First-principles data

Experiment gives Si (Fd-3m) a shear modulus of 64.1 GPa, a Young's modulus of 165 GPa (single crystal, whisker), a Poisson's ratio of 0.22 (diamond, single crystal), a C11 of 165.7 GPa (single crystal, 293 K, ultrasonic), a C12 of 64.98 GPa and a C13 of 63.9 GPa (single crystal, literature standard; sample axes, axes 1 and 2 not cube axes). With r²SCAN+rVV10, we obtain for diamond cubic silicon a shear modulus of a randomly oriented polycrystal of 68.2 GPa, an effective isotropic Young modulus Y of 166 GPa, an isotropic Poisson ratio ν of 0.219, a second-order elastic constant C11 of 168 GPa, a second-order elastic constant C12 of 63.5 GPa and a second-order elastic constant C13 of 63.5 GPa.

With r²SCAN, corrected for spin-orbit coupling, we obtain for SnAg2BaS4 (I222, #23) a ΔHf of -0.93 eV/atom.

Experimentally, Zr (P63/mmc) has a = 3.231, c = 5.148 Å (α, hcp, 298 K). Calculations on hexagonal close-packed zirconium with revPBE+D3 yield a lattice parameter along the a axis of 3.165 Å and a unit-cell parameter c of 5.090 Å.

Measurements on GdFeO3 (Pnma) find a saturation moment per atom of 0.0098 μB (orthoferrite, in a saturating field, weak ferromagnetic moment of canted antiferromagnet). With PBE+U, we obtain for GdFeO3 (gadolinium orthoferrite) (Pnma, #62) (remark: in its own antiferromagnetic order) a total magnetic moment per atom of 0.00 Bohr magnetons per atom.

Measurements on ZnSiP2 (I-42d) find a band gap of 2.1 eV (chalcopyrite, earlier experiments on single crystals). With rVV10, we obtain for chalcopyrite zinc silicon phosphide (I-42d, #122) a computed VBM–CBM gap of 1.40 eV.

In the lab, Au2Y (I4/mmm) shows a formation enthalpy of -253.8 kJ/mol (high-temperature direct synthesis calorimetry). With PET-MAD (a learned potential that was trained on r²SCAN), at its own relaxed structure and not DFT's, we obtain for Au2Y (I4/mmm, #139) a ΔHf of -0.91 eV/atom.

Experimentally, Co2TiGa (Fm-3m) has a net moment of 0.188 μB/atom. Calculations on Co2TiGa (Fm-3m) with DFT (PBE) yield a total magnetic moment per atom of 0.25 Bohr magnetons per atom.

Measurements on EuO (Fm-3m) find a formation enthalpy of -587.4 kJ/mol (rock-salt, 298 K). Calculations on EuO (europium monoxide) (Fm-3m, #225) (at the r²SCAN equilibrium geometry) with RPA (remark: from ferromagnetic distorted bcc Eu) yield a ΔHf of -3.10 eV/atom.

With BLYP, we obtain for chalcopyrite copper aluminum disulfide (I-42d, #122) a ΔHf of -0.95 eV/atom.

As measured, MoAg2I4O14 (C2/c) has a volume of 14.80 Å³/atom (293 K, diffraction). With DFT (PBEsol), we obtain for MoAg2I4O14 (C2/c, #15) a volume per atom of 14.1 Å³ per atom.

In experiments on Sn2Hg3K2S8 (Aea2), the band gap is 2.39 eV (α, orthorhombic). With HSE06 with spin-orbit coupling, we obtain for α-Sn2Hg3K2S8 (using the r2SCAN-rVV10 relaxed structure) a computed VBM–CBM gap of 2.13 eV.

When Pb (Fm-3m) is measured, the shear modulus is 5.59 GPa (cast), the Young's modulus is 16 GPa (thin rod), the Poisson's ratio is 0.44 (fcc), the C11 is 46.6 GPa (fcc, 298 K) and the C12 is 42.31 GPa (fcc, single crystal, 296 K, adiabatic). Calculations on Pb (lead) (Fm-3m, #225) with B3LYP yield a shear modulus of a randomly oriented polycrystal of 9.49 GPa, an effective isotropic Young modulus Y of 26.3 GPa, an isotropic Poisson ratio ν of 0.385, a second-order elastic constant C11 of 47.6 GPa, a second-order elastic constant C12 of 33.4 GPa and a second-order elastic constant C13 of 33.4 GPa.

Experiment gives TaC (Fm-3m) a formation enthalpy of -146.5 kJ/mol (298 K). With DFT (PBEsol), we obtain for rock-salt tantalum carbide a ΔHf of -0.68 eV/atom.

Measurements on RuSe2 (Pa-3) find a = 5.921 Å (pyrite). With MS2, we obtain for cubic ruthenium diselenide a lattice parameter along the a axis of 5.946 Å.

Experiment gives HgIn2Te4 (I-42m) a bulk modulus of 29.9 GPa (defect stannite, single crystal, 77 K, ultrasonic). With DFT-LDA, we obtain for HgIn2Te4 (I-42m) a B0 of 33 GPa.

When InAs (F-43m) is measured, a = 6.059 Å. With r²SCAN0, we obtain for zinc-blende InAs (F-43m) a lattice parameter along the a axis of 6.067 Å.